Computed values

compound & symmetry & system & theory & remark & result & experiment \\
\hline
SiO2 & I41/amd & - & BKS (force field) & - & average volume per atom 21 Å³ per atom & SiO2 (P3221): volume 12.56 Å³/atom (298 K, diffraction) \\
PbLaAgSe3 & P21/m & on the lattice of BaLaAgSe3 & HSE06 hybrid DFT & - & onset energy of strong light absorption (abs. coeff. 10/μm) 2.762 eV; reflectance R at λ = 589 nm 28.87 %; refractive index at 589 nm 3.317; extinction coefficient at 589 nm 0.130; refractive index at 193 nm 1.496; extinction coefficient at 193 nm 1.657 & - \\
Ba3CdO4 & Cmmm & - & DFT-LDA & - & calculated bandgap 1.6 eV & - \\
RnF3 & P21/c & - & rVV10 & - & average volume per atom 19 Å³ per atom & - \\
SnAl2O4 & Cmcm & - & DFT (PBEsol) & - & ΔE_f -2.3 eV atom⁻¹ & - \\
CoNi2Zn & P4/mmm & - & PBEsol+SOC & - & magnetic moment 0.6 μ_B/atom & - \\
Ag7Pt2 & I4/mmm & - & EAM (force field) & - & bulk modulus B 119 GPa & - \\
Pd2CuGa & P4/mmm & -1.6% biaxial strain in the (001) plane & DFT (PBEsol) & doubtful & Fermi-surface average of v_F 5.741 10⁵ m/s & - \\